Computed values

formula; symmetry; case; experiment; theory; remark; result
tetragonal V₂Co; I4/mcm; -; -; HSE; -; volume 12.2 Å^3/atom
orthorhombic TiNb₂Pt; Ama2; -; -; mBEEF; -; E_f -0.63 eV per atom
tetragonal ZrRhAg₂; I4/mmm; -; -; HSE; -; calculated bandgap 0.00 eV
monoclinic Li₂ZnGeSe₄; Pc; -; volume = 23.15 Å³/atom (296 K, diffraction); GGA-PBEsol; -; volume 23.0 Å^3/atom
cubic TiOsIrIn; F-43m; -; -; mBEEF; -; volume 15.3 Å^3/atom
tetragonal lithium tetraiodoaluminate; I-4; biaxially strained by -1% in the (100) plane; -; HSE; -; calculated bandgap 4.81 eV
tetragonal MnPtCu₂; I4/mmm; +3% strain applied along the [110] axis; -; r²SCAN; without LO-TO splitting; ω_max(Γ) 236 cm⁻¹
monoclinic CGe₂Pb₃Si₂; Cm; -; -; r²SCAN; -; "mass density 7.026 g/cm³; average nearest-neighbour interatomic distance 2.263 Å; cell parameter a 8.216 Å; b lattice parameter 8.322 Å; c lattice constant 7.037 Å; interaxial angle β in the conventional cell 124.9 degrees"
double perovskite Ba2ScNbO6; Fm-3m; at 16 GPa; -; GGA-PBEsol; without LO-TO splitting; ω_max(Γ) 890 cm⁻¹
triclinic ZnGa₂SSe₃; P1; -; -; GGA-PBEsol; -; bulk modulus B_0 44 GPa
trigonal WV₃N₄; P3m1; -; -; MS0; -; volume 10.9 Å^3/atom
tetragonal CaGeN; P4/nmm; uniaxial [001] strain of +3%, laterally clamped; -; MACE-MPA-0 (machine-learned potential); -; "strain energy E_s 9.328 meV/atom; uniaxial tensile stress (negative in compression) 5.854 GPa"
trigonal CaSnSeO₆; P312; -; -; r2SCANh; -; calculated E_g (direct) 4.080 eV
trigonal ZnHfN₂; P3m1; at 10 GPa; -; HLE17; -; calculated bandgap 2.67 eV
tetragonal TlLaF₄; P4/mmm; -; -; GGA-PBEsol; -; E_f -3.29 eV per atom
tetragonal MgLaRhSi₂; I-4m2; -; -; GGA-PBEsol; -; E_f -0.76 eV per atom